Simulation summary

Q: What does PBEsol give for Sc3FeSe6 in R-3?
A: The density of states N(E) averaged over approximately E_F ± 0.4 eV is 0.455 states/eV per atom, the spin polarisation of the electronic states near the Fermi level is -63.27 %, the isotropic shear modulus μ (Hill approximation) is 20.19 GPa, the Hill-averaged Young's modulus is 54.58 GPa, the C11 is 77.19 GPa and the C12 is 42.27 GPa.

Q: What does HLE17 give for KAlSe2 in I4/mcm (+2.4% biaxial strain in the (001) plane)?
A: The optical absorption threshold at 10 per micron is 4.509 eV, the power reflection coefficient at 589 nm is 12.85 %, the real part of the complex refractive index at 589 nm is 2.117, the Im(ñ) at 589 nm is 0.000, the real part of the complex refractive index at 193 nm is 2.493 and the Im(ñ) at 193 nm is 1.669.

Q: What does r2SCAN give for Al₈P₇As in Fmm2 (on the lattice of Ga8P7As)?
A: The mean NN distance is 2.363 Å and the mean distance between the aluminum site and the 4 closest atoms is 2.371 Å.

Task: estimate the PET-OMat-S (machine-learned potential) result for GdAu2Ge2 in I4/mmm.
Answer: ΔE_f -0.51 eV per atom

Q: What does PBEsol give for CaMgMo₂N₆ in P1 (-2% biaxial strain in the (010) plane) (remark: doubtful: it relaxed to a cell whose proportions differ from the given one's by over 8%)?
A: The direction-averaged hole mass m_h (harmonic mean) is 0.966 m_e, the strain energy per atom is 5.731 meV/atom and the avg. in-plane stress (+ = tension) is -3.137 GPa.

Q: What does PBEsol give for Mg₂PbZnTe₄ in Pm (+1.5% uniaxial strain along [100], other dimensions held)?
A: The optical absorption threshold at 10 per micron is 1.879 eV, the power reflection coefficient at 589 nm is 37.75 %, the real part of the complex refractive index at 589 nm is 3.993, the Im(ñ) at 589 nm is 0.855, the real part of the complex refractive index at 193 nm is 1.152 and the Im(ñ) at 193 nm is 2.147.

Task: estimate the HSE06 result for Ca₂PbO₃ in P3̄m1.
Answer: computed band-gap energy 3.06 eV

Q: What does SevenNet-0 (machine-learned potential) give for Mn₃ZnGe₂ in P6/mmm?
A: The atomic volume is 14.9 Å³/atom.

Task: estimate the PBEsol result for Au₂ZnSiS₃Se in Cm (remark: doubtful: it relaxed to a cell whose proportions differ from the given one's by over 8%).
Answer: lowest ω_opt(Γ) (< 0 if imaginary) 25.21 cm-1, optical absorption threshold at 10 per micron 2.094 eV, power reflection coefficient at 589 nm 33.50 %, real part of the complex refractive index at 589 nm 3.681, Im(ñ) at 589 nm 0.479 and real part of the complex refractive index at 193 nm 1.998

Task: estimate the r2SCAN result for BaCu2GeS4 in I222.
Answer: Debye temperature derived from elastic moduli 193.3 K

Task: estimate the EV93 result for Zr2SiGeO8 in I-4m2.
Answer: computed band-gap energy 4.86 eV

Q: What does HSE06 give for Hf2S in P63/mmc (-2.4% uniaxial strain along [1-100], other dimensions held)?
A: The computed band-gap energy is 0.00 eV.

Q: What does evGW0@r2SCAN give for Co8P8Te5Se3 in P1 (-3% biaxial strain in the (001) plane, other dimensions held)?
A: The computed lowest direct band-gap energy E_dir is 1.263 eV.

Task: estimate the PBEsol result for MgPb₃S₄ in C2/m (+1% biaxial strain in the (001) plane).
Answer: electron effective mass 0.24 m_e

Q: What does PET-OMat-S (machine-learned potential) give for RhCo₆ in C2/m (+1.5% biaxial strain in the (001) plane, other dimensions held)?
A: The strain energy per atom is 6.680 meV/atom and the avg. in-plane stress (+ = tension) is 6.121 GPa.

Task: estimate the LDA result for CoAg2Cu2 in I4/mmm (-1% biaxial strain in the (001) plane) (remark: doubtful).
Answer: E_MCA (positive: easy axis, negative: easy plane) 0.045 meV/atom and magneto-crystalline anisotropy energy (MAE) per volume (positive values favour an easy axis) 0.565 MJ/m³

Task: estimate the PET-OMat-S (machine-learned potential) result for Nb8Co4SnSb3 in Cm.
Answer: bulk modulus B_0 148 GPa

Task: estimate the PET-MAD-S 1.6 (machine-learned potential) result for NaCuS in P63/mmc.
Answer: bulk modulus B_0 52 GPa

Task: estimate the WC result for TaNi₂Al₂Ge in I4/mmm (remark: doubtful: it includes the strain energy of another functional's geometry).
Answer: ΔE_f -0.39 eV per atom

Q: What does MS-PBEl give for InScPt₂Ga₂ in P3̄m1 (at 5 GPa)?
A: The computed band-gap energy is 0.00 eV.

In the lab, Mg2Cu (Fddd) shows a formation enthalpy of -28.65 kJ/mol (calorimetry).
Task: estimate the HSE06 result for Mg₂Cu in Fm3̄m (remark: doubtful: it includes the strain energy of another functional's geometry).
Answer: ΔE_f 0.08 eV per atom

Q: What does WC give for Nb₅Pt in C2/m?
A: The atomic volume is 17.2 Å³/atom.

Task: estimate the r2SCAN result for RuCo₄Al₅ in P4/mmm.
Answer: a-axis lattice constant 2.863 Å, lattice parameter c 14.28 Å, ρ 6.691 g/cc and mean NN distance 2.467 Å

Q: What does HSE06 give for Zr4FeN2 in Cmcm (spins alternating (001) planes)?
A: The computed band-gap energy is 0.00 eV.